Simulation summary

When BaPdNp2S4 (Cmcm) is calculated with DFT-r2SCAN, the DOS effective mass md* of the conduction band is 1.0 m_e, the 300 K effective density of conduction-band states NC is 2.6e+19 cm⁻³, the spacing of the two lowest conduction bands in the spin channel of the CBM is 0.38 eV, the hole effective mass is 1.6 m_e, the valence-band density-of-states effective mass is 1.5 m_e and the NV (300 K) is 4.8e+19 cm⁻³. We ran DFT-r2SCAN on orthorhombic In2SnMoO8 (Cmmm, No. 65) and found that its DOS effective mass md* of the conduction band is 0.85 m_e, its 300 K effective density of conduction-band states NC is 2e+19 cm⁻³, its energy difference between the first and second conduction bands is 1.35 eV, its hole effective mass is 2.0 m_e, its valence-band density-of-states effective mass is 1.9 m_e and its NV (300 K) is 6.7e+19 cm⁻³. We ran r²SCAN+rVV10 on monoclinic Na2Ga2Te3Se (C2, No. 5) and found that its DOS effective mass md* of the conduction band is 0.24 m_e, its 300 K effective density of conduction-band states NC is 2.9e+18 cm⁻³, its energy difference between the first and second conduction bands is 0.72 eV, its hole effective mass is 0.55 m_e, its valence-band density-of-states effective mass is 0.57 m_e and its NV (300 K) is 1.1e+19 cm⁻³. When triclinic C9H10N2O5 (P-1, No. 2) is calculated with r²SCAN+rVV10, the DOS effective mass md* of the conduction band is 4.0 m_e, the 300 K effective density of conduction-band states NC is 2e+20 cm⁻³, the energy difference between the first and second conduction bands is 0.30 eV, the hole effective mass is 4.9 m_e, the valence-band density-of-states effective mass is 6.3 m_e and the NV (300 K) is 3.9e+20 cm⁻³. We ran r²SCAN+rVV10 on monoclinic MnSb2S4 (C2/m, No. 12) and found that its DOS effective mass md* of the conduction band is 0.46 m_e, its 300 K effective density of conduction-band states NC is 7.8e+18 cm⁻³, its spacing of the two lowest conduction bands in the spin channel of the CBM is 0.90 eV, its hole effective mass is 1.0 m_e, its valence-band density-of-states effective mass is 2.3 m_e and its NV (300 K) is 9e+19 cm⁻³. When tetragonal Na4GeS4 (P-421c, No. 114) is calculated with DFT-r2SCAN, the DOS effective mass md* of the conduction band is 0.80 m_e, the 300 K effective density of conduction-band states NC is 1.8e+19 cm⁻³, the energy difference between the first and second conduction bands is 0.07 eV, the hole effective mass is 1.6 m_e, the valence-band density-of-states effective mass is 2.5 m_e and the NV (300 K) is 9.9e+19 cm⁻³. We ran DFT-r2SCAN on KBC4O8 (Cmcm) and found that its DOS effective mass md* of the conduction band is 11 m_e, its 300 K effective density of conduction-band states NC is 9.1e+20 cm⁻³, its energy difference between the first and second conduction bands is 0.00 eV, its hole effective mass is 10 m_e, its valence-band density-of-states effective mass is 15 m_e and its NV (300 K) is 1.5e+21 cm⁻³. We ran r²SCAN+rVV10 on Pb4GeS5 (I4) and found that its DOS effective mass md* of the conduction band is 0.67 m_e, its 300 K effective density of conduction-band states NC is 1.4e+19 cm⁻³, its energy difference between the first and second conduction bands is 0.71 eV, its hole effective mass is 0.25 m_e, its valence-band density-of-states effective mass is 0.62 m_e and its NV (300 K) is 1.2e+19 cm⁻³. When tetragonal LaMgPH2 (P4mm, No. 99) is calculated with DFT-r2SCAN, the DOS effective mass md* of the conduction band is 1.6 m_e, the 300 K effective density of conduction-band states NC is 4.9e+19 cm⁻³, the energy difference between the first and second conduction bands is 0.99 eV, the hole effective mass is 0.68 m_e, the valence-band density-of-states effective mass is 2.7 m_e and the NV (300 K) is 1.1e+20 cm⁻³. When triclinic C14N4Cl4F6 (P-1, No. 2) is calculated with r²SCAN+rVV10, the DOS effective mass md* of the conduction band is 6.3 m_e, the 300 K effective density of conduction-band states NC is 3.9e+20 cm⁻³, the energy difference between the first and second conduction bands is 1.21 eV, the hole effective mass is 3.8 m_e, the valence-band density-of-states effective mass is 4.9 m_e and the NV (300 K) is 2.7e+20 cm⁻³. When monoclinic RbAgRuCl6 (C2, No. 5) is calculated with r²SCAN+rVV10, the DOS effective mass md* of the conduction band is 3.3 m_e, the 300 K effective density of conduction-band states NC is 1.5e+20 cm⁻³, the spacing of the two lowest conduction bands in the spin channel of the CBM is 0.01 eV, the E_CBM(opposite spin) − E_CBM is 1.42 eV, the hole effective mass is 3.2 m_e and the valence-band density-of-states effective mass is 2.7 m_e. We ran r²SCAN+U on orthorhombic Ac3WO7 (Cmcm, No. 63) and found that its DOS effective mass md* of the conduction band is 1.3 m_e, its 300 K effective density of conduction-band states NC is 3.7e+19 cm⁻³, its spacing of the two lowest conduction bands in the spin channel of the CBM is 0.22 eV, its hole effective mass is 3.9 m_e, its valence-band density-of-states effective mass is 3.9 m_e and its NV (300 K) is 2e+20 cm⁻³. We ran r²SCAN+rVV10 on rhombohedral YBiTe3 (R3m, No. 160) and found that its DOS effective mass md* of the conduction band is 1.6 m_e, its 300 K effective density of conduction-band states NC is 5.3e+19 cm⁻³, its energy difference between the first and second conduction bands is 0.18 eV, its hole effective mass is 0.62 m_e, its valence-band density-of-states effective mass is 0.82 m_e and its NV (300 K) is 1.9e+19 cm⁻³. When Cs2HfCl6 (Fm-3m) is calculated with r²SCAN+rVV10, the DOS effective mass md* of the conduction band is 8.8 m_e, the 300 K effective density of conduction-band states NC is 6.6e+20 cm⁻³, the energy difference between the first and second conduction bands is 0.00 eV, the hole effective mass is 2.4 m_e, the valence-band density-of-states effective mass is 8.8 m_e and the NV (300 K) is 6.6e+20 cm⁻³. When GeS (orthorhombic layered, Pnma) is measured, the hole mass is 2.44 m_e (along c, 77 K, ARPES). When GeS (P21/m) is calculated with r²SCAN+rVV10, the DOS effective mass md* of the conduction band is 0.28 m_e, the 300 K effective density of conduction-band states NC is 3.7e+18 cm⁻³, the energy difference between the first and second conduction bands is 1.19 eV, the hole effective mass is 0.22 m_e, the valence-band density-of-states effective mass is 0.38 m_e and the NV (300 K) is 5.8e+18 cm⁻³. When tetragonal LaAg2BiO2Se2 (P4mm, No. 99) is calculated with DFT-r2SCAN, the DOS effective mass md* of the conduction band is 0.24 m_e, the 300 K effective density of conduction-band states NC is 2.9e+18 cm⁻³, the energy difference between the first and second conduction bands is 2.00 eV, the hole effective mass is 0.92 m_e, the valence-band density-of-states effective mass is 3.8 m_e and the NV (300 K) is 1.8e+20 cm⁻³. When cubic Fr2NaLuCl6 (Fm-3m, No. 225) is calculated with r²SCAN+rVV10, the DOS effective mass md* of the conduction band is 3.7 m_e, the 300 K effective density of conduction-band states NC is 1.8e+20 cm⁻³, the energy difference between the first and second conduction bands is 0.00 eV, the hole effective mass is 2.6 m_e, the valence-band density-of-states effective mass is 9.7 m_e and the NV (300 K) is 7.6e+20 cm⁻³. We ran r²SCAN+rVV10 on monoclinic K3SbCl7 (Cm, No. 8) and found that its DOS effective mass md* of the conduction band is 6.0 m_e, its 300 K effective density of conduction-band states NC is 3.7e+20 cm⁻³, its spacing of the two lowest conduction bands in the spin channel of the CBM is 3.50 eV, its hole effective mass is 21 m_e, its valence-band density-of-states effective mass is 11 m_e and its NV (300 K) is 8.6e+20 cm⁻³. When Na5InCl8 (Cmmm) is calculated with r²SCAN+rVV10, the DOS effective mass md* of the conduction band is 0.99 m_e, the 300 K effective density of conduction-band states NC is 2.5e+19 cm⁻³, the energy difference between the first and second conduction bands is 2.34 eV, the hole effective mass is 2.9 m_e, the valence-band density-of-states effective mass is 3.6 m_e and the NV (300 K) is 1.7e+20 cm⁻³. We ran r²SCAN+rVV10 on Ca3P2 (P-3m1) and found that its DOS effective mass md* of the conduction band is 1.3 m_e, its 300 K effective density of conduction-band states NC is 3.5e+19 cm⁻³, its energy difference between the first and second conduction bands is 1.20 eV, its hole effective mass is 0.71 m_e, its valence-band density-of-states effective mass is 1.0 m_e and its NV (300 K) is 2.7e+19 cm⁻³. We ran r²SCAN+rVV10 on Ag2Ga2TeSe3 (C2) and found that its DOS effective mass md* of the conduction band is 0.098 m_e, its 300 K effective density of conduction-band states NC is 7.7e+17 cm⁻³, its energy difference between the first and second conduction bands is 1.63 eV, its hole effective mass is 0.48 m_e, its valence-band density-of-states effective mass is 0.56 m_e and its NV (300 K) is 1.1e+19 cm⁻³. We ran DFT-r2SCAN on rhombohedral Ca2LuSbO6 (R-3, No. 148) and found that its DOS effective mass md* of the conduction band is 0.43 m_e, its 300 K effective density of conduction-band states NC is 7e+18 cm⁻³, its energy difference between the first and second conduction bands is 1.54 eV, its hole effective mass is 2.0 m_e, its valence-band density-of-states effective mass is 4.4 m_e and its NV (300 K) is 2.3e+20 cm⁻³. When tetragonal Cu2InAlTe4 (I-4, No. 82) is calculated with r²SCAN+rVV10, the DOS effective mass md* of the conduction band is 0.25 m_e, the 300 K effective density of conduction-band states NC is 3.1e+18 cm⁻³, the energy difference between the first and second conduction bands is 0.67 eV, the hole effective mass is 0.53 m_e, the valence-band density-of-states effective mass is 1.4 m_e and the NV (300 K) is 4.2e+19 cm⁻³. We ran DFT-r2SCAN on triclinic Cs3La(N3)6 (P-1, No. 2) and found that its DOS effective mass md* of the conduction band is 16 m_e, its 300 K effective density of conduction-band states NC is 1.6e+21 cm⁻³, its energy difference between the first and second conduction bands is 0.00 eV, its hole effective mass is 16 m_e, its valence-band density-of-states effective mass is 10 m_e and its NV (300 K) is 8.3e+20 cm⁻³. We ran DFT-r2SCAN on orthorhombic Ca2ZnO3 (Immm, No. 71) and found that its DOS effective mass md* of the conduction band is 0.39 m_e, its 300 K effective density of conduction-band states NC is 6e+18 cm⁻³, its energy difference between the first and second conduction bands is 2.46 eV, its hole effective mass is 1.7 m_e, its valence-band density-of-states effective mass is 7.9 m_e and its NV (300 K) is 5.5e+20 cm⁻³. We ran r²SCAN+rVV10 on C15H13BrO4 (P-1) and found that its DOS effective mass md* of the conduction band is 6.1 m_e, its 300 K effective density of conduction-band states NC is 3.8e+20 cm⁻³, its energy difference between the first and second conduction bands is 0.05 eV, its hole effective mass is 17 m_e, its valence-band density-of-states effective mass is 9.7 m_e and its NV (300 K) is 7.5e+20 cm⁻³. When CeMn2UO8 (I-4) is calculated with r²SCAN+U, the DOS effective mass md* of the conduction band is 6.5 m_e, the 300 K effective density of conduction-band states NC is 4.2e+20 cm⁻³, the spacing of the two lowest conduction bands in the spin channel of the CBM is 0.25 eV, the E_CBM(opposite spin) − E_CBM is 0.82 eV, the hole effective mass is 2.5 m_e and the valence-band density-of-states effective mass is 3.1 m_e. When trigonal HgAs2O6 (P-31m, No. 162) is calculated with DFT-r2SCAN, the DOS effective mass md* of the conduction band is 0.23 m_e, the 300 K effective density of conduction-band states NC is 2.7e+18 cm⁻³, the energy difference between the first and second conduction bands is 3.98 eV, the hole effective mass is 1.1 m_e, the valence-band density-of-states effective mass is 7.0 m_e and the NV (300 K) is 4.6e+20 cm⁻³. We ran r²SCAN+U on orthorhombic KMgVF6 (Imma, No. 74) and found that its DOS effective mass md* of the conduction band is 32 m_e, its 300 K effective density of conduction-band states NC is 4.6e+21 cm⁻³, its spacing of the two lowest conduction bands in the spin channel of the CBM is 1.24 eV, its valence-band density-of-states effective mass is 37 m_e, its NV (300 K) is 5.8e+21 cm⁻³ and its valence-band separation Ev1 − Ev2 within the VBM spin channel is 0.06 eV. We ran DFT-r2SCAN on monoclinic Li2ErYSe4 (P2/m, No. 10) and found that its DOS effective mass md* of the conduction band is 0.94 m_e, its 300 K effective density of conduction-band states NC is 2.3e+19 cm⁻³, its energy difference between the first and second conduction bands is 0.02 eV, its hole effective mass is 0.78 m_e, its valence-band density-of-states effective mass is 2.2 m_e and its NV (300 K) is 8e+19 cm⁻³. When SrCaMnTiO6 (P21) is calculated with r²SCAN+U, the DOS effective mass md* of the conduction band is 1.4 m_e, the 300 K effective density of conduction-band states NC is 4.3e+19 cm⁻³, the spacing of the two lowest conduction bands in the spin channel of the CBM is 0.03 eV, the hole effective mass is 2.9 m_e, the valence-band density-of-states effective mass is 6.1 m_e and the NV (300 K) is 3.8e+20 cm⁻³. When monoclinic Cs2RbSmF6 (P21/c, No. 14) is calculated with DFT-r2SCAN, the DOS effective mass md* of the conduction band is 0.49 m_e, the 300 K effective density of conduction-band states NC is 8.7e+18 cm⁻³, the energy difference between the first and second conduction bands is 1.27 eV, the hole effective mass is 15 m_e, the valence-band density-of-states effective mass is 37 m_e and the NV (300 K) is 5.7e+21 cm⁻³.